Calculated properties

Q: What does HSE06 (relaxed in HSE06) give for O interstitial in amorphous In-Zn-O (In:Zn = 1:5) (site where the 0 charge state forms a peroxide anion, one O coordinated to three Zn at 1.99, 2.01 and 2.30 Å, the other to two Zn at 1.96 and 2.05 Å) (remark: a learned potential made the glass; not checked against measurements, and a related check on crystals missed; one site in one model)?
A: The E_c − ε(0/-) is -0.05 eV, the E_c − ε(-/2-) is 0.80 eV, the ε(0/2-) − E_v is 1.61 eV, the ε(0/-) − E_v is 2.04 eV and the ε(-/2-) − E_v is 1.19 eV.

Task: estimate the r2SCAN meta-GGA result for S diffusing interstitially in cobalt monoaluminide (Pm-3m) (S surrounded by 2 Co and 3 Al at the rate-determining saddle point for three-dimensional diffusion) (remark: run without spin, though r2SCAN would give the crystal moments).
Answer: ħω of S (softer of two modes perpendicular to the path, fixed host) 62 meV and upper local-mode energy ħω_⊥ of sulfur transverse to the path (frozen host) 68 meV

Q: What does PBEsol in Quantum ESPRESSO on VASP's geometries give for an α-In2Se3-type monolayer of Ga2S3 (at +1% biaxial strain, relaxed from a polar start, fourfold metal below and sixfold above) (remark: not checked against measurements)?
A: The 2D polarization P_z (+z upward, normal to the layers) is -12.61 pC/m.

Task: estimate the r²SCAN with a full core hole result for an O atom (neighbours Zn at 1.85 Å (which has 3 O), Zn at 1.91 Å (4 O), In at 2.08 Å (6 O)) in reduced-density amorphous InGaZnO4 (ρ = 4.75 g cm⁻³) (melt-quench model no. 2, without defects, 1 eV smearing, energy calibration from the experimental ZnO peak position) (remark: not checked against measurements; a learned potential made the glass).
Answer: O K-edge XAS peak cross-section (1st of 2 peaks) 0.86 Mb and maximum cross-section σ_max of O K-edge absorption peak 2 of 2 0.59 Mb

Task: estimate the RPBE//rev-vdW-DF2 result for the CCC(C)O adsorbate on Mo(321) (remark: the same calculation in rev-vdW-DF2 missed its lab check).
Answer: formation energy referenced to gas-phase CH4, H2O and H2 5.34 eV

Task: estimate the r²SCAN+rVV10 result for an F atom (bonded to B) of intact adsorbed BF3 on amorphous Al2O3 surface with F at an areal density of 7.2 atoms/nm² (surface concentration Γ = 0.90 nm⁻²) (remark: one small patch, and a learned potential made the glass; the surface is metastable, as it has a lower form; a bond of the surface opens).
Answer: fluorine–boron bond length 1.32 Å and height above the topmost non-hydrogen atom of the adsorbate-free surface 0.0 Å

Q: What does r²SCAN ΔSCF on r²SCAN+rVV10 geometries give for a surface O atom (bonded to 3 Hf; 3.9 Å below the adsorbate-free surface's top heavy atom) beside reacted Si(nPr)Cl3 (split into C3H7Cl2Si (on O) and Cl (on Hf)) on a-HfO2 with OH coverage of 6.7 nm⁻² (surface concentration Γ = 0.84 nm⁻²) (remark: its lab check passed, but had no case like this; one small patch, and a learned potential made the glass; other products may be lower)?
A: The BE(O 1s) relative to E_vac of the surface prior to adsorption (single-line experimental calibration) is 534.16 eV, the XPS chemical shift of O 1s from the substrate component is -0.18 eV, the initial-state part of BE(O 1s) − BE(substrate O 1s) is -0.26 eV and the relaxation contribution to the O 1s chemical shift with respect to the substrate peak is 0.08 eV.

Task: estimate the HSE06 hybrid DFT result for H in an interstitial position adjacent to N on the O site in monoclinic zirconium(IV) oxide (charge -1, spin 1/2, on the O site with 3 Zr at a mean 2.09 Å, about C1 symmetry, nucleus: N with 1 H at 1.03 Å and 3 Zr at 2.11 to 2.20 Å, part of the defect, 2.17 Å from the atom with the most spin) (remark: this charge is never the stable one).
Answer: nitrogen-14 hyperfine interaction tensor eigenvalue closest to zero -0.60 MHz, intermediate-magnitude principal value of the ¹⁴N hyperfine tensor -0.74 MHz, ¹⁴N HFC tensor principal value of greatest magnitude -1.00 MHz and core-polarization contribution to the ¹⁴N isotropic hyperfine coupling constant 0.32 MHz

Task: estimate the r²SCAN+rVV10 result for N2O adsorbed on bare CoSi2(111), ending in a Si-Co-Si trilayer (coverage 0.91 per nm², intact) (remark: not checked against measurements; at best metastable, as a reacted form is lower in r2SCAN+rVV10).
Answer: adsorption energy E_ads (negative = exothermic) -1.58 eV

Task: estimate the r²SCAN+rVV10 result for the reaction Si* + F* + SiI4(g) → SiI* + SiFI3(g) at a top Si atom (originally bonded to 3 O and 1 F) on non-crystalline SiO2 with 4.1 F atoms per square nanometre (A = 1.45 nm² per surface cell) (remark: not checked against measurements; one patch of a glass that a learned potential made).
Answer: reaction energy of the ligand's uptake 0.24 eV

Q: What does r²SCAN+rVV10//rev-vdW-DF2 give for C54 TiSi2 (Fddd)?
A: The formation energy per atom is -0.56 eV/atom.
Measurements on it find a formation enthalpy of -160 kJ/mol (mass spectrometry).

Q: What does r²SCAN+rVV10 give for the reaction SiCl2(g) + Cl* → SiCl3* (insertion in a surface bond) at a surface Si atom on Cl-covered Si0.5Ge0.5(001) 2×1 surface, epitaxially strained by −2.0% to match Si (lateral cell area of 2.36 nm²) (remark: one random arrangement of the alloy)?
A: The formed Si-Si bond length in the final state (FS) is 2.34 Å and the Si-Cl bond length of the newly formed bond in the product is 2.05 Å.

Q: What does rev-vdW-DF2 give for aluminium triiodide (P21/c)?
A: The maximum phonon frequency without LO-TO splitting is 392 cm⁻¹, the zero-point energy is 0.023 eV/atom and the vibrational entropy S_vib(298 K), per mol f.u. is 201.0 J/(mol K).

Task: estimate the optB88-vdW//rev-vdW-DF2 result for CH3CH2CH2CH* → CH3CH2CH2C* + H* on the Al-terminated θ-CuAl2(001) surface (remark: the same calculation in rev-vdW-DF2 missed its lab check; the surface itself rearranges).
Answer: energy barrier for the surface reaction from the adsorbed initial state 1.35 eV

Q: What does GGA-PBEsol give for Cl migration by the interstitial mechanism in beta-Ga2O3 (C2/m) (path: the lowest for long-range travel along one line, charge +1) (remark: a rival form or path lies close; not checked against measurements)?
A: The minimum eigenvalue of ΔP_ij = P_ij(saddle) − ⟨P_ij(ground state)⟩, averaged over orientations, P being the elastic dipole tensor (positive for expansion) is -7.5 eV, the middle eigenvalue of ΔP = P_saddle − ⟨P_ground state⟩, with ⟨ ⟩ the average over orientations (positive for lattice expansion) is -5.7 eV and the largest eigenvalue of ΔP_ij = P_ij(saddle) − ⟨P_ij(ground state)⟩ averaged over orientations (positive for lattice expansion) is 2.6 eV.

Q: What does HSE06 on r²SCAN geometries give for an excess Cu atom in non-crystalline AlN (Fermi level in the centre of the gap) (remark: not checked against measurements; a learned potential made the glass)?
A: The energetically favoured charge state is 1 e.

Task: estimate the ωB97X-D3(BJ) result for the gas-phase insertion TiI4 + SiF2 → Ti(SiF2I)I3.
Answer: reacting Ti-I bond length in reactant 1 2.49 Å, Mayer bond order of the reacting Ti-I bond in the first reactant 1.33 and net charge on the Ti atom in reactant 1 by Hirshfeld partitioning 0.17 e

Q: What does r2SCAN meta-GGA give for an O atom (bonded to 1 In and 2 Ga; 3.69 Å from the defect) at an O vacancy holding two H (charge +2; as one H on metal and a hydroxyl; the missing O was bonded to 1 In, 1 Ga and 2 Zn; nearest metals Zn at 1.7 Å, Ga at 2.0 Å, Zn at 2.1 Å, In at 3.0 Å and Ga at 3.4 Å) in amorphous In-Ga-Zn oxide (In:Ga:Zn = 3:1:2) (remark: not checked against measurements; a learned potential made the glass; includes a lasting rearrangement of the glass; without the cell's charged background, about 0.2 eV higher per unit of positive charge; with the core hole its sign may differ)?
A: The ΔE_B(O 1s, initial state) with respect to the pristine-film O average is 0.62 eV and the initial-state O 1s core-level binding energy shift relative to the same atom in the defect-free structure is 0.07 eV.

Task: estimate the r²SCAN with spin–orbit coupling result for orthorhombic tricopper germanide (in the setting with a < b) (remark: not checked against measurements).
Answer: ballistic conductance per unit area across the (001) plane 0.704 ×10¹⁵ S/m², ballistic conductance per unit area across the (100) plane 0.808 ×10¹⁵ S/m², ballistic conductance per unit area across the (010) plane 0.803 ×10¹⁵ S/m², ballistic conductance per unit area across the (110) plane 0.834 ×10¹⁵ S/m², ballistic conductance per unit area across the (101) plane 0.795 ×10¹⁵ S/m² and ballistic conductance per unit area across the (011) plane 0.745 ×10¹⁵ S/m²

Q: What does DFT-LDA give for wurtzite ZnO with Mg on 33.3% of the cation sites (stress-free, one quasi-random Zn32Mg16O48 cell) (remark: not checked against measurements)?
A: The static relative permittivity ε_r normal to c at constant strain is 7.56 and the static dielectric constant along c at fixed strain is 8.49.

Q: What does ωB97M-V//ωB97X-D3(BJ) give for dissociative attachment of a free electron to an isolated IF molecule to form I⁻ and F (remark: not checked against measurements)?
A: The thermochemical threshold E_th(0 K) is -0.27 eV.

Q: What does PBEsol on HSE06 geometries give for Ga on Si's site next to Ga on Si's site in diamond cubic Si (Fd-3m) (charge -1, spin 1/2, about D3d symmetry, nucleus: Si with 4 Si at 2.35 to 2.36 Å, 5.87 Å from the atom with the most spin, mean of 6 alike) (remark: the isotropic part lacks core polarization)?
A: The A_iso(²⁹Si) is -7.51 MHz and the axial component b of the ²⁹Si hyperfine tensor (A∥ = a + 2b) is -1.63 MHz.

Q: What does LAK on r²SCAN geometries give for an O atom (bonded to 1 In and 3 Zn; 2.91 Å from the defect) at interstitial H (charge -1; as H on metal; nearest metals Ga at 1.7 Å, Zn at 2.0 Å, Zn at 2.4 Å, Zn at 2.8 Å and Zn at 3.2 Å) in amorphous indium gallium zinc oxide with an atomic ratio of In:Ga:Zn = 2:1:3 (remark: such values missed their lab check; a learned potential made the glass; usually not the lowest form at this charge; the sign means little, as η is near 1)?
A: The ¹⁷O C_Q is -2.31 MHz.

Q: What does HISS give for a Ge DB backed by three Ge atoms near the Ge(001)/GeO2 interface (0.9 Å into the Ge from interface 1, total charge +1, reaction: Ge-H + H on an anion → bare Ge + H2) (remark: one path at one site in one model; not checked against measurements)?
A: The E(initial) w.r.t. isolated neutral DB + gas-phase H2 + hole at E_VBM(Ge) is -1.14 eV and the FS energy vs. bare neutral DB, H2(g) and a hole at the Ge VB edge is 0.31 eV.